Simulation summary

r2SCAN meta-GGA predicts that Ca2Y4Au4ZnAgIn6 (Imm2) has a formation energy of -0.74 eV/atom.

DFT (PBEsol) predicts that GaAlO3 (P2/m) has a volume of 14.3 Å³/atom.

r2SCAN meta-GGA gives SrRhO3 (Imma) a formation energy of -1.87 eV/atom.

PET-OMAD-S (machine-learned potential) predicts that Y2FeCoGe4 (C2) ((001) in-plane biaxial strain of +0.75%) has a volume of 17.3 Å³/atom.

r2SCAN meta-GGA gives thortveitite-type scandium pyrogermanate (6 GPa) a median energy of the optical transitions of 9.557 eV.

r2SCAN meta-GGA predicts that Mg4RhPd2Ag (R-3m) (+1.5% biaxial strain in the (11-20) plane) has a density of states within about 0.2 eV of the Fermi level of 0.402 states/eV per atom, an energy relative to the unstrained cell of 3.555 meV/atom and a mean in-plane stress, positive in tension of 2.387 GPa.

PET-OMat-S+D3(BJ) (machine-learned potential) predicts that Hf2N2O (C2/m) ((001) in-plane biaxial strain of -2%) has a volume of 11.4 Å³/atom.

DFT (PBEsol) gives PaRu2In (Fm-3m) a bulk modulus of 190 GPa.

HSE12s predicts that AsS2 (P6_3/mmc) has a density of states within about 0.2 eV of the Fermi level of 0.459 states/eV per atom.

EAM (force field) gives PtCu2Al3 (P4/mmm) (remark: doubtful: it relaxed to a cell whose proportions differ from the given one's by over 8%; without LO-TO splitting) a highest zone-center phonon frequency of 288 cm-1.

PET-OMat-S (machine-learned potential) predicts that PdPtSi2 (P4mm) (+1% uniaxial strain along [100]) has a volume of 14.7 Å³/atom.

As measured, AgGaS2 (I-42d) has a C44 of 24.1 GPa (chalcopyrite, Brillouin scattering), a Poisson's ratio of 0.37 and a Debye temperature of 255 K. PET-OMat-S (machine-learned potential) gives chalcopyrite silver thiogallate (I-42d) an elastic constant C44 of 26.29 GPa, a Poisson's ratio (Hill average) of 0.349, a longitudinal speed of sound in a polycrystal of 4.389 km/s, a transverse speed of sound in a polycrystal of 2.115 km/s and an elastic Debye temperature of 252.2 K.